## RbCd$_4$AsP$_2$ (space group #166)
HSE06 results
theoretical direct band gap: 0.53 eV
theoretical band gap including spin-orbit coupling: 0.47 eV
theoretical minimum direct band gap with spin-orbit coupling: 0.47 eV

## YCuS$_2$ (space group #14)
r²SCAN results
theoretical direct band gap: 1.54 eV

## MnNb$_3$O$_6$ (space group #12)
HSE06 results
theoretical direct band gap: 0.65 eV

## corundum-type Mg$_4$Nb$_2$O$_9$
GW (G0W0@r2SCAN) results
theoretical direct band gap: 6.09 eV
quasiparticle weight at the valence band maximum: 0.77
quasiparticle renormalization factor Z at the CBM: 0.81
theoretical band gap including spin-orbit coupling: 6.07 eV
theoretical minimum direct band gap with spin-orbit coupling: 6.07 eV

## RbRaUO$_4$ (space group #107)
HSE06 results
theoretical direct band gap: 3.70 eV

## C24H14F12N4O8Rh2 (space group P-1)
HSE06 results
theoretical direct band gap: 1.46 eV
theoretical band gap including spin-orbit coupling: 1.37 eV

## SrFeSbO5 (space group C2/c)
HSE06 results
theoretical direct band gap: 3.98 eV
theoretical band gap including spin-orbit coupling: 3.98 eV

## silica (space group #122)
HSE06 results
theoretical direct band gap: 7.72 eV
theoretical band gap including spin-orbit coupling: 7.71 eV
observed: SiO2 (P42/mnm): optical gap = 8.75 eV (single crystal, 290 K, optical absorption threshold); SiO2 (phase not stated): band gap = 9.0 eV (indirect)

## LiBaAs (space group #187)
r2SCAN+rVV10 results
theoretical direct band gap: 0.95 eV

## ZnSeO3 (space group C2/m)
HSE06 results
theoretical direct band gap: 4.82 eV
theoretical band gap including spin-orbit coupling: 4.48 eV

## Ba$_2$CuMgSb$_2$F$_{14}$ (space group #2)
HSE06 results
theoretical direct band gap: 3.86 eV
theoretical band gap including spin-orbit coupling: 3.83 eV

## BaYS$_2$F (space group #123)
r2SCAN+rVV10 results
theoretical direct band gap: 2.61 eV

## CaBi$_2$O(BO$_3$)$_2$ (space group #62)
HSE06 results
theoretical direct band gap: 4.38 eV
theoretical band gap including spin-orbit coupling: 3.84 eV
theoretical minimum direct band gap with spin-orbit coupling: 3.84 eV

## Li$_2$YZrF$_8$ (space group #82)
HSE06 results
theoretical direct band gap: 2.73 eV

## K2CuInCl6 (space group Fm-3m)
r2SCAN+rVV10 results
theoretical direct band gap: 0.12 eV

## YAgF4 (space group Pnma)
HSE06 results
theoretical direct band gap: 4.39 eV
theoretical band gap including spin-orbit coupling: 4.31 eV

## MnTi$_2$(PO$_4$)$_3$ (space group #167)
HSE06 results
theoretical direct band gap: 0.41 eV

## Sr$_2$HfS$_4$ (space group #11)
HSE06 results
theoretical direct band gap: 3.37 eV
theoretical band gap including spin-orbit coupling: 3.37 eV
theoretical minimum direct band gap with spin-orbit coupling: 3.37 eV

## K$_2$LaAcO$_4$ (space group #10)
HSE06 results
theoretical direct band gap: 4.94 eV
theoretical band gap including spin-orbit coupling: 4.54 eV
theoretical minimum direct band gap with spin-orbit coupling: 4.72 eV

## SrCrP2O7 (space group P21/c)
HSE06 results
theoretical direct band gap: 4.55 eV

## iron chromite (space group #141)
GW (G0W0@r2SCAN) results
theoretical direct band gap: 1.63 eV
theoretical band gap including spin-orbit coupling: 1.62 eV
absolute energy difference between the majority- and minority-spin VBMs: 2.17 eV
magnitude of the conduction-band-edge exchange splitting: 0.00 eV
quasiparticle weight at the valence band maximum: 0.61
quasiparticle renormalization factor Z at the CBM: 0.72
observed: FeCr2O4 (Fddd): band gap = 2.5 eV (single crystal, 10 K, optical conductivity onset from reflectivity)

## CuTcCl$_6$ (space group #12)
HSE06 results
theoretical direct band gap: 2.15 eV

## AlPSe$_2$S$_2$ (space group #16)
HSE06 results
theoretical direct band gap: 2.82 eV
theoretical band gap including spin-orbit coupling: 2.51 eV

## Ra$_2$PrNbO$_6$ (space group #12)
HSE06 results
remark: 4f levels left out
theoretical direct band gap: 4.43 eV
theoretical band gap including spin-orbit coupling: 4.41 eV
theoretical minimum direct band gap with spin-orbit coupling: 4.43 eV

## MgCoF5 (space group P21/c)
HSE06 results
theoretical direct band gap: 4.08 eV

## BaSn$_2$F$_{11}$ (space group #65)
HSE06 results
theoretical direct band gap: 4.41 eV
theoretical band gap including spin-orbit coupling: 4.41 eV

## K$_3$NaCr$_2$Br$_9$ (space group #164)
HSE06 results
theoretical direct band gap: 0.43 eV

## lead selenide (space group #194)
HSE06 results
theoretical direct band gap: 0.47 eV
theoretical band gap including spin-orbit coupling: 0.00 eV
observed: PbSe (Fm-3m): band gap = 0.27 eV (approximate); PbSe (rocksalt, Fm-3m): smallest direct gap = 0.29 eV (300 K, direct)

## ordered CdTe$_{0.5}$S$_{0.5}$ (space group #115)
GW (G0W0@r2SCAN) results
theoretical direct band gap: 1.64 eV
quasiparticle weight at the valence band maximum: 0.77
quasiparticle renormalization factor Z at the CBM: 0.79
theoretical band gap including spin-orbit coupling: 1.44 eV
theoretical minimum direct band gap with spin-orbit coupling: 1.44 eV

## K$_3$SeF$_7$ (space group #127)
HSE06 results
theoretical direct band gap: 5.81 eV
theoretical band gap including spin-orbit coupling: 5.53 eV

## RbNaHg2Br6 (space group R-3)
HSE06 results
theoretical direct band gap: 3.26 eV
theoretical band gap including spin-orbit coupling: 3.11 eV
theoretical minimum direct band gap with spin-orbit coupling: 3.12 eV

## Sn$_4$O(PO$_4$)$_2$ (space group #14)
HSE06 results
theoretical direct band gap: 4.17 eV
theoretical band gap including spin-orbit coupling: 4.10 eV
theoretical minimum direct band gap with spin-orbit coupling: 4.15 eV